According to MVS, a (010)-oriented La₆C₂N surface (C2/m, monoclinic) (film 7.3 angstroms in thickness) has a N(E) within ~0.2 eV of EF of 0.791 states/eV per atom.
According to B1WC, the point defect S_Se× in Ag₂TeS₂Se (Cc, monoclinic) (48-site supercell) has a calculated widest gap in the density of states around EF of 2.216 eV and a calculated occupied-unoccupied gap of 2.216 eV.
According to DFT-PBEsol, RbSc₅Se₈ (C2/m, monoclinic) has a ΔHf of -1.7 eV per atom.
At the EAM (force field) level, elemental iron (R3̄m, rhombohedral) shows a V/N of 12 A^3/atom. Measurements on Fe (Im-3m) find a volume of 11.64 Å³/atom (10 K, diffraction).
According to mBEEF, Y2IrSi (C2) has a N(E) within ~0.4 eV of EF of 0.679 states/eV per atom.
According to PBEsol+DMFT, the point defect Cu_Ru in Ru₂Al₃ (I4/mmm, tetragonal) (1/10 substitution) has a max. long-lived d moment (PM state) of 0.049 μ_B and a maximum instantaneous local moment of a d shell of 1.368 μ_B.
According to hybrid DFT (HSE06), the point defect Mg_Sc in Ba₃Sc₂ZrO₉ (P3̄m1, trigonal) (25% Mg substitution) has a N(E) within ~0.4 eV of EF of 0.671 states/eV per atom.
According to DFT (r2SCAN), Sr₄Ag₂Cu₂BiAs₃ (Imm2, orthorhombic) has a N(E) within ~0.4 eV of EF of 0.098 states/eV per atom and a mixing energy relative to Sr₂AgCuAs₂ and Sr₂AgCuBi₂ in the P6̄m2 structure of 36.71 meV/atom.